Calculated properties

Ba2ZrTiN4 (P4mm, tetragonal) | r2SCAN | conduction-band effective mass 0.33 m_e
Hf3Ge2 (P4/mbm, tetragonal), ε_biax = -2.4% in the (001) plane | rSCAN | D(E) averaged from about 0.2 eV below to about 0.2 eV above E_F 0.590 states/eV per atom
AgSn (Pm-3m, cubic) | r2SCAN | D(E) averaged from about 0.2 eV below to about 0.2 eV above E_F 0.334 states/eV per atom | average Fermi velocity 12.81 10⁵ m/s
Ni3Zn3Ga2 (Pmmm, orthorhombic) | MACE-MPA-0 (machine-learned potential) | formation energy -0.23 eV atom⁻¹
AuAgC4P4 (P2/c) | PBEsol | lattice parameter along the a axis 6.166 Å | lattice parameter b 5.117 Å | c-axis lattice parameter 14.81 Å | D_calc 3.457 g/cm^3 | avg. NN distance r_NN 1.712 Å | ∠(a, c) of the conventional cell 101.4 °
Mn3Pt4Ni (Cmmm, orthorhombic), +2.4% axial strain in the [100] direction | PBEsol | magnetic moment 0.00 μ_B/atom
half-Heusler ZrPdPb (F-43m) | GW (G₀W₀@LDA) | calculated E_g (direct) 1.326 eV
SrTiAs2O8 (C2/c), on the lattice of SrTiP2O8 | r2SCAN | avg. NN distance r_NN 1.764 Å | average nearest-neighbor distance at the 4-coordinate As site 1.683 Å
La2GeBr2 (P-3m1, trigonal), lattice parameters set to La2SiBr2 values | rev-vdW-DF2 | avg. NN distance r_NN 3.066 Å | average nearest-neighbor distance at the 6-coordinate Ge site 3.054 Å
Cr3WTi2C6 (C2/m, monoclinic), -1.5% axial strain in the [010] direction | PBEsol | magnetic moment 0.17 μ_B/atom
Ba4Al6O12Se (I-43m, cubic) | MACE-MPA-0 (machine-learned potential) | mean atomic volume 19.5 A^3/atom
Zr4S2Se5Te (P3m1, trigonal), ε_biax = -0.75% in the (0001) plane | r2SCAN+D3(BJ) | lattice parameter along the a axis 3.748 Å | c-axis lattice parameter 24.79 Å | D_calc 5.239 g/cm^3 | avg. NN distance r_NN 2.658 Å | min. Se–1NN distance 2.653 Å | maximum distance from Se to its first-shell neighbors 2.698 Å
KCdN3O6 (R3, rhombohedral) | PBEsol | mean atomic volume 13.7 A^3/atom [experimental value: volume 13.80 Å³/atom (diffraction)]
CsCl-type CsBr, ε_biax = -1.6% in the (110) plane | PET-OMAD-S (machine-learned potential) | mean atomic volume 37.3 A^3/atom
WInO4 (Cmmm, orthorhombic), +2% axial strain in the [010] direction | MACE-MPA-0 (machine-learned potential) (remark: doubtful: it relaxed to a cell whose proportions differ from the given one's by over 8%) | mean atomic volume 12.9 A^3/atom
C2Cl4N3P (Cmcm), -3% uniaxial strain along [001], other dimensions held | rVV10 | reciprocal of the direction-averaged inverse hole effective mass 1.703 m_e | ΔE vs. the undeformed cell 2.518 meV atom⁻¹ | applied uniaxial stress (σ > 0 for tension) -1.582 GPa